First-principles data

NbFe₉O₁₆ [P3m1, #156] was studied in r2SCANh, where its calculated Eg (direct) equals 2.55 eV and its D_calc equals 5.01 g/cm3.

Within DFT-r2SCAN, AgNa₃O₂ [Ibam, #72] is found to have a heat of formation of -1.18 eV atom⁻¹.

BiBaLi [P6₃/mmc, #194] was studied in DFT-HSE06, where its cell volume per atom equals 33.3 Å³/atom.

hexagonal InFeO₃ was studied in r2SCAN+U, where its largest atomic magnetic moment equals 3.84 Bohr magnetons, its magnetization equals 0.00 T and its ferromagnetic stabilization energy relative to the lowest competing magnetic order equals -188.8 meV per magnetic atom.

MnPt3O7 [R-3] was studied in r2SCAN+U+rVV10, where its heat of formation equals -0.89 eV atom⁻¹.

La2Se2S [Pnma] was studied in DFT-HSE06, where its calculated band-gap energy equals 1.44 eV.

Within DFT-HSE06, YAgCs₂Br₆ [Fm-3m, #225] is found to have a net spin moment of 0.00 Bohr magnetons per atom.

Within DFT-HSE06, Hg₃S₂F₂ [I2₁3, #199] is found to have a calculated Eg (direct) of 3.38 eV.

Within DFT-r2SCAN, LuLiGe₂O₆ [R3, #146] is found to have a D_calc of 6.54 g/cm3, a decomposition energy ΔEd (compound minus competing phases) of 45 meV per atom and a cohesive energy (E_coh) of 5.50 eV atom⁻¹.

BeOs₃Zr₃Si₂ [P-62m, #189] was studied in DFT-r2SCAN, where its cell volume per atom equals 15.2 Å³/atom.

LiNO3·3H2O [Cmcm] was studied in r2SCAN+D4, where its calculated Eg (direct) equals 4.07 eV.

Within DFT-r2SCAN, ZnEuGe [P6₃/mmc, #194] is found to have a net spin moment of 2.34 Bohr magnetons per atom. In experiments on it, the saturation moment per atom is 2.333 μB (hexagonal ZrBeSi-type, single crystal, in a saturating field, 1.8 K, SQUID magnetometry).